First-principles data

Measurements on SiO2 (P3121) find a volume of 12.56 Å³/atom (diffraction). According to MACE-MPA-0 (machine-learned potential), pyrite-type silica has a volume of 7.5 Å³ per atom.

At the PBEsol level, hexagonal sodium aluminate (NaAlO₂) (space group P6₃/mmc) shows a volume of 11.2 Å³ per atom.

According to PBEsol, rhombohedral In₂Sb₂Al₃As₇ (space group R3m) has an energy of formation of -0.06 eV per atom.

At the HSE06 level, monoclinic Ag₂Sc₂Te₃Se (space group Pc) shows a mean distance from the Sc site to its 4 nearest neighbours of 2.740 Å.

According to MVS, tetragonal Tl₄CdHgSi₂S₈ (space group P4̄2m) has a hole mass (harmonic mean over directions) of 0.717 m_e and a median energy of the optical transitions of 5.450 eV.

According to PBEsol, rhombohedral indium gallium aluminum phosphide (InGa₂Al₃P₆) (space group R3) has a lowest optical phonon at the zone centre (negative if imaginary) of 80.53 cm⁻¹, a mean electronic relative permittivity of 9.483 and a long-wavelength refractive index (mean over directions) of 3.079.

According to r2SCAN, HfTaNb4B8 (space group C2/m) (+2.25% biaxial strain in the (001) plane) has a density of states within about 0.4 eV of the Fermi level of 0.251 states/eV per atom, an energy relative to the unstrained cell of 21.13 meV/atom and a mean in-plane stress, positive in tension of 13.70 GPa.

According to r2SCAN, tetragonal strontium chromium tantalum oxide (Sr₂CrTaO₆) (space group P4/mbm) (no spin) has an energy relative to the ferromagnetic start of 1734 meV per Cr atom.

According to PBEsol, monoclinic CuAl₂S₃I (space group Cm) (+1.5% uniaxial strain along [100]) has an energy relative to the unstrained cell of 1.150 meV/atom and a uniaxial stress, positive in tension of 1.129 GPa.

At the r2SCAN-L level, Ba2Mg6Si2Ge (space group Amm2) shows a density of states within about 0.4 eV of the Fermi level of 0.373 states/eV per atom.

According to SOGGA11, hexagonal U-Ni-Zn-Sn compound U₂NiZnSn₂ (space group P6̄m2) (remark: doubtful) has a volume of 20.1 Å³ per atom.

At the r2SCAN level, monoclinic hafnium zirconium selenide (HfZr₃Se₁₂) (space group Cm) (+3% uniaxial strain along [010], other dimensions held) (remark: doubtful) shows a mean electron mass of 0.49 electron masses.

According to PBEsol, rhombohedral strontium scandium oxide (Sr₃Sc₄O₉) (space group R3) has a mean electron mass of 0.87 electron masses.

According to r2SCAN, cubic Ti-Mn-Co compound TiMnCo₄ (space group F4̄3m) (remark: doubtful) has a net moment of 1.54 μB per atom.

At the MACE-MPA-0 (machine-learned potential) level, trigonal Ti-W-Pt compound Ti₂WPt₃ (space group P3m1) (at 9 GPa) shows a volume of 15.2 Å³ per atom.

According to SevenNet-l3i5 (machine-learned potential), trigonal calcium zinc oxide (Ca₂ZnO₃) (space group P3̄m1) has a shear modulus (Hill average) of 27.97 GPa, a Young's modulus (Hill average) of 77.71 GPa, an elastic constant C11 of 177.6 GPa, an elastic constant C12 of 107.7 GPa, an elastic constant C13 of 69.63 GPa and an elastic constant C33 of 202.3 GPa.

Experimentally, Ca2MgSi2O7 (P-421m) has a bulk modulus of 93.5 GPa (powder, synchrotron X-ray diffraction). At the PBEsol level, Ca2MgSi2O7 (space group P-421m) shows a bulk modulus of 93 GPa.

According to PBEsol, tetragonal LiCdBN₂ (space group I4̄m2) has a static permittivity of 8.6.

At the HSE06 level, Pd5Ag2Cu2Sn3 (space group Imm2) (-1.2% uniaxial strain along [001]) shows a density of states within about 0.4 eV of the Fermi level of 0.298 states/eV per atom.

At the PBEsol level, Fe5Pt4Ni (space group P4/mmm) (-0.75% uniaxial strain along [001]) shows a lattice constant a of 2.665 Å, a lattice constant c of 18.16 Å, a density of 14.40 g/cm³, a mean distance to the nearest neighbour of 2.600 Å, a shortest distance from Fe to its first shell of neighbours of 2.484 Å and a longest distance from Fe to its first shell of neighbours of 2.665 Å.

At the HSE06 level, monoclinic tin germanide (SnGe₅) (space group P2₁/m) (+1.5% biaxial strain in the (001) plane, other dimensions held) shows a computed band gap of 0.00 eV.

At the GFN1-xTB (tight binding) level, tetragonal GeSi₇ (space group P4̄m2) shows an elastic Debye temperature of 495.0 K.

At the r2SCAN level, tetragonal Ta-Tc-Ir-Al compound TaTcIrAl (space group P4/nmm) shows a density of 13.91 g/cm³ and a mean distance to the nearest neighbour of 2.659 Å.

At the r2SCAN level, TaNbMo2 (space group Pmmm) (-2% biaxial strain in the (010) plane) shows a volume of 16.4 Å³ per atom.

According to HSE06, hexagonal Cr₂GeN (space group P6₃/mmc) (on the lattice of Ti2GeN) has a largest spin moment on one atom of 3.090 μB.

At the SevenNet-0 (machine-learned potential) level, tetragonal barium titanate (space group P4mm) (+1.8% shear strain between [100] and [001]) shows an energy relative to the unstrained cell of 0.328 meV/atom and a shear stress of 1.088 GPa.

At the r2SCAN+rVV10 level, HfMo2S8 (space group C2/m) shows a volume of 22.4 Å³ per atom.

According to HSE06, tetragonal BeAg₂GeS₄ (space group I4̄) has a volume of 19.8 Å³ per atom.

At the optB88-vdW level, Be3N2 (space group P63/mmc) (-1.5% biaxial strain in the (0001) plane) shows a hole mass (harmonic mean over directions) of 0.826 m_e, an energy relative to the unstrained cell of 5.933 meV/atom and a mean in-plane stress, positive in tension of -9.282 GPa.

At the TM level, NbSn2 (space group I4/mcm) shows a density of states within about 0.2 eV of the Fermi level of 0.623 states/eV per atom.

At the PBEsol level, monoclinic Au₂CdSiSe₃Te (space group Cm) shows an energy of formation of -0.16 eV per atom.

At the revTPSS level, tetragonal rubidium potassium cadmium oxide (RbKCdO₂) (space group I4mm) (-3% biaxial strain in the (001) plane) shows a volume of 22.6 Å³ per atom.